{"compound": "Ge2SSe", "space_group": "Pmc2_1", "system": "two-dimensional structure, number of layers: 3", "method": "optB86b-vdW", "remark": "doubtful: it includes the strain energy of another functional's geometry", "cleavage energy [J/m²]": 0.52}
{"compound": "RbGeCl3(100) slab", "space_group": "P2_1/m", "system": "16.4 Å thick film", "method": "DFT-PBEsol", "electron affinity [eV]": 2.17}
{"compound": "Zn4S3Se(11-20) slab", "space_group": "P3m1", "system": "7.7 Å thick film", "method": "revPBE", "remark": "doubtful: it includes the strain energy of another functional's geometry", "surface energy [J/m²]": 0.32}
{"compound": "Al2RuNb(100) slab", "space_group": "I-4m2", "system": "5.9 Å thick film", "method": "rSCAN", "remark": "doubtful: it includes the strain energy of another functional's geometry", "surface energy [J/m²]": 2.00}
{"compound": "Na4H3F(110) slab", "space_group": "P4/mmm", "system": "11.8 Å thick film", "method": "HSE06@PBE", "electron affinity [eV]": 0.76}
{"compound": "Co6MgP4", "space_group": "P-6m2", "method": "DFT-PBEsol", "density of states within about 0.4 eV of the Fermi level [states/eV per atom]": 0.608}
{"compound": "face-centered cubic Ir", "method": "DFT-PBE", "density of states within about 0.4 eV of the Fermi level [states/eV per atom]": 0.929}
{"compound": "NiFe2Co3", "space_group": "Pmm2", "method": "DFT-PBEsol", "volume [Å³ per atom]": 10.7}
{"compound": "In2GaSb3", "space_group": "Imm2", "system": "(010) surface, 13.8 Å film", "method": "PW91", "electron affinity [eV]": 4.08}
{"compound": "antiperovskite TlY3C", "space_group": "Pm-3m", "system": "point defect Ga_{Tl}, 1/8 substitution", "method": "DFT-PBEsol", "lattice constant a [Å]": 4.855, "mean distance from the doped site to its 12 nearest neighbours [Å]": 3.412, "change in volume per atom [%]": -0.396}
{"compound": "GaSe", "space_group": "P-6m2", "system": "sheet, 1 layer", "method": "HSE06@PBE", "calculated band gap [eV]": 2.85, "expt.": "GaSe (trilayer, P-6m2): band gap 2.3 eV (few layers, film, 3 layers, scanning tunnelling spectroscopy)"}
{"compound": "gamma-Ca3P2O8", "system": "neutral point defect V_{Ca} (10-fold site), supercell of 52 atoms", "method": "mBJ", "net spin moment of the cell [μB]": 2, "largest spin moment on one atom [μB]": 0.453}